| crystal | symmetry | case | theory | remark | highest Γ-point phonon frequency [1/cm] | lab value |
|---|---|---|---|---|---|---|
| L12 TiAl3 | Pm-3m | - | DFT (r2SCAN) | without LO-TO splitting | 362 | - |
| V2Ir3 | Immm | 12 GPa | PET-OMAD-S (machine-learned potential) | without LO-TO splitting | 272 | - |
| Ga5AlP4As2 | P3m1 | -1% uniaxial strain along [11-20] | DFT-PBEsol | without LO-TO splitting | 456 | - |
| InGaAlAs3 | C2221 | - | DFT-PBEsol | without LO-TO splitting | 355 | - |
| A15 Cr3Pt | - | - | PET-OMAD-S (machine-learned potential) | without LO-TO splitting | 266 | - |
| MgCu2Te2 | R-3m | - | DFT (r2SCAN) | without LO-TO splitting | 278 | - |
| RbMgCl3 | Pm-3m | ε_biax = +0.5% in the (110) plane | hybrid DFT (HSE06) | without LO-TO splitting | 247 | - |
| InGaAlN3 | P3m1 | - | PET-MAD-S 1.6+D3(BJ) (machine-learned potential) | without LO-TO splitting | 773 | - |
| CoPt3 | C2/m | ε_biax = +3.6% in the (001) plane | DFT-PBEsol | without LO-TO splitting | 203 | - |
| KAuC2 | P42/mmc | ε_biax = -2.4% in the (001) plane | DFT-PBEsol | without LO-TO splitting | 2109 | unstrained KAuC2 (P4/mmm): highest zone-centre phonon 1997 cm⁻¹ (powder, Raman) |
| CuSi | Immm | 2.5 GPa | DFT-PBEsol | without LO-TO splitting | 435 | - |
| CaCd2ZnSe4 | R3m | 4 GPa | hybrid DFT (HSE06) | without LO-TO splitting | 283 | - |
| La2CCl2 | P-3m1 | - | SevenNet-l3i5+D3(BJ) (machine-learned potential) | without LO-TO splitting | 392 | - |
| In2Al2N3Sb | Cm | - | DFT-PBEsol | without LO-TO splitting | 790 | - |
| Ca2PdSi | Amm2 | - | PET-OMAD-S (machine-learned potential) | without LO-TO splitting | 337 | - |
| Al3N2P | Imm2 | ε_biax = +1.6% in the (001) plane | DFT-PBEsol | without LO-TO splitting | 646 | - |